{"compound": "(101)-oriented KRh2P2 surface", "space_group": "I4/mmm", "system": "thickness t = 7.4 Å", "method": "HSE", "calculated band gap E_g [eV]": 0.00}
{"compound": "Ti2InN", "space_group": "R3m", "lab value": "Ti2InN (Cr2AlC type, P63/mmc): band gap 0 eV (a metal, no gap)", "method": "HISS", "calculated band gap E_g [eV]": 0.00}
{"compound": "(100)-oriented YPt2Cu surface", "space_group": "I4/mmm", "system": "thickness t = 4.1 Å", "method": "r2SCAN+SOC", "calculated band gap E_g [eV]": 0.00}
{"compound": "rock-salt NaCl", "space_group": "Fm-3m", "lab value": "band gap 8.5 eV (rock-salt, approximate)", "method": "GW (G0W0 from PBE)", "calculated band gap E_g [eV]": 8.02}
{"compound": "LaZnAs2", "system": "(100) film, approximately 8 Å thick, indexed in the ordered unit cell, with Cd on the outermost Zn sites", "method": "HSE", "calculated band gap E_g [eV]": 0.00}
{"compound": "BaSr3La4N4Se4", "space_group": "P1", "method": "HSE", "calculated band gap E_g [eV]": 2.33}
{"compound": "(010)-oriented RbAgH2Br4 surface", "space_group": "I222", "system": "thickness t = 12.1 Å", "method": "HISS", "calculated band gap E_g [eV]": 4.92}
{"compound": "NaLi2Lu3Rh3Sb3", "space_group": "Imm2", "method": "PBE0+SOC", "calculated band gap E_g [eV]": 1.43}
{"compound": "Ti6PtTe2", "space_group": "P-62m", "system": "(10-10) surface, 12.5 Å film", "method": "HSE", "calculated band gap E_g [eV]": 0.00}
{"compound": "(110)-oriented LaYAg2 surface", "space_group": "P4/mmm", "system": "thickness t = 10.3 Å", "method": "HSE", "calculated band gap E_g [eV]": 0.00}
{"compound": "Mg2SeS", "space_group": "Fmm2", "method": "HSEsol", "calculated band gap E_g [eV]": 3.75}
{"compound": "Hg3Cd3Se2Te4", "space_group": "Pmm2", "method": "r²SCAN", "remark": "doubtful: the gap is so narrow that the bands may be crossed or inverted", "calculated band gap E_g [eV]": 0.09}
{"compound": "(100)-oriented HfTiNb2Ge2 surface", "space_group": "I4mm", "system": "thickness t = 5.7 Å", "method": "GGA-PBEsol", "calculated band gap E_g [eV]": 0.00}
{"compound": "(001)-oriented SnGe3 surface", "space_group": "Cmcm", "system": "slab thickness 4.2 Å, H-passivated", "method": "vdW-DF3-opt1", "calculated band gap E_g [eV]": 1.52}
{"compound": "Ti3Ir2Pt", "space_group": "P4/mmm", "method": "HSE", "calculated band gap E_g [eV]": 0.00}
{"compound": "(100)-oriented Pt4CuSn surface", "space_group": "C2/m", "system": "thickness t = 8.8 Å", "method": "HSE", "calculated band gap E_g [eV]": 0.00}
{"compound": "CaInBr3", "system": "(010) film, thickness ≈ 14 Å, Ag substituted for the outermost In", "method": "HISS+SOC", "calculated band gap E_g [eV]": 3.89}
{"compound": "Sb2SeS3", "space_group": "Cm", "method": "HSE06+D3", "calculated band gap E_g [eV]": 1.72}
{"compound": "(100)-oriented CaBiS2Cl surface", "space_group": "C2/m", "system": "thickness t = 13.2 Å", "method": "WC", "calculated band gap E_g [eV]": 1.25}
{"compound": "CdZnGe2As4", "space_group": "I-4", "method": "LC-ωPBE", "calculated band gap E_g [eV]": 4.90}
{"compound": "Zn5SSe3Te", "space_group": "R3m", "method": "PBEsol+D3(BJ)", "calculated band gap E_g [eV]": 0.40}
{"compound": "(110)-oriented TiAuAl surface", "space_group": "F-43m", "system": "thickness t = 10.7 Å", "method": "r2SCAN+SOC", "calculated band gap E_g [eV]": 0.00}
{"compound": "(110)-oriented CsCl-type TmAu surface", "space_group": "Pm-3m", "system": "thickness t = 7.5 Å", "method": "r²SCAN", "calculated band gap E_g [eV]": 0.00}
{"compound": "CaMgPH", "space_group": "P4/nmm", "method": "HSE03", "calculated band gap E_g [eV]": 1.63}
{"compound": "Hf4ZrCo5", "space_group": "P4/mmm", "system": "(110) surface, 4.4 Å film", "method": "GGA-PBEsol", "calculated band gap E_g [eV]": 0.00}
{"compound": "CdZn2Te3", "space_group": "Imm2", "method": "r²SCAN", "calculated band gap E_g [eV]": 1.48}
{"compound": "(010)-oriented LiAg3Ru2O6 surface", "space_group": "C2/m", "system": "thickness t = 8.9 Å", "lab value": "bulk LiAg3Ru2O6 (C2/m): band gap 0.1 eV (powder, optical conductivity)", "method": "r²SCAN", "calculated band gap E_g [eV]": 0.00}
{"compound": "ZrHgS2", "space_group": "C2/c", "system": "(100) surface, 6.2 Å film", "method": "HSE", "calculated band gap E_g [eV]": 1.53}
{"compound": "SbNbO4", "space_group": "C2/c", "lab value": "SbNbO4 (Pna21): band gap 3.12 eV (powder)", "method": "HSE", "calculated band gap E_g [eV]": 3.27}
{"compound": "(001)-oriented Ti5NbAl6 surface", "space_group": "Immm", "system": "thickness t = 17.8 Å", "method": "r²SCAN", "calculated band gap E_g [eV]": 0.00}
{"compound": "Ca4Mg3", "space_group": "R-3", "system": "(11-20) surface, 14.9 Å film", "method": "HSEsol", "calculated band gap E_g [eV]": 0.00}
{"compound": "Fe2Te", "space_group": "P-3m1", "system": "sheet, number of layers: 2", "method": "HSE06+D3(BJ)", "calculated band gap E_g [eV]": 0.00}